First-principles data

DFT-PBE run on NaCl-type ytterbium(II) sulfide finished: formation enthalpy = -2.1 eV/atom; vs measured: formation enthalpy = -2.12 eV/atom (298 K)
r2SCAN+D4 run on Mo3Sb7 in Im-3m finished: formation enthalpy = 0.0 eV/atom
vdW-DF-cx run on tetragonal trizinc diphosphide finished: formation enthalpy = -0.2 eV/atom; vs measured: formation enthalpy = -38 kcal/mol, or -0.33 eV/atom (298 K)
r2SCAN+D3 run on wurtzite gallium(III) nitride in P6₃mc finished: formation enthalpy = -0.7 eV/atom; vs measured: formation enthalpy = -37.7 kcal/mol, or -0.817 eV/atom (standard heat of formation extracted from N2 equilibrium pressure curve, equilibrium N2 pressure)
r2SCANh run on gamma'-molybdenum monocarbide finished: formation enthalpy = 0.1 eV/atom; vs measured: MoC (simple hexagonal, P-6m2): formation enthalpy = -8.4 kJ/mol, or -0.0435 eV/atom (298 K)
RPBE run on eta-Ti₄Ni₂O finished: formation enthalpy = -1.0 eV/atom
vdW-DF3-opt2 run on AuCu3-type TmPt₃ finished: formation enthalpy = -1.1 eV/atom; vs measured: formation enthalpy = -364.4 kJ/mol, or -0.9442 eV/atom (powder, direct synthesis calorimetry)
HSE06, corrected for spin-orbit coupling run on ZrIrSn in P-62c finished: formation enthalpy = -0.9 eV/atom
LAK run on Ti2InC in P63/mmc finished: formation enthalpy = -0.7 eV/atom
DFT-r2SCAN run on TiAl3-type VPt₃ finished: formation enthalpy = -0.5 eV/atom; vs measured: formation enthalpy = -110 kJ/mol, or -0.284 eV/atom (direct synthesis calorimetry at 1473 K)
HSE06, corrected for spin-orbit coupling run on luberoite (Pt₅Se₄) finished: formation enthalpy = -0.4 eV/atom; vs measured: formation enthalpy = -63.4 kcal/mol, or -0.305 eV/atom (298 K)
SCAN run on Hf₂Au in I4/mmm finished: formation enthalpy = -0.6 eV/atom
BEEF-vdW run on A15 vanadium-gallium finished: formation enthalpy = -0.2 eV/atom
rev-vdW-DF2 run on TmPt₂ in Fd3̄m finished: formation enthalpy = -1.1 eV/atom
DFT-HSE06 run on BaMgF₄ (barium magnesium tetrafluoride) in Cmc2₁ finished: formation enthalpy = -3.9 eV/atom
DFT-PBE run on C14 ScMn₂ finished: formation enthalpy = -0.1 eV/atom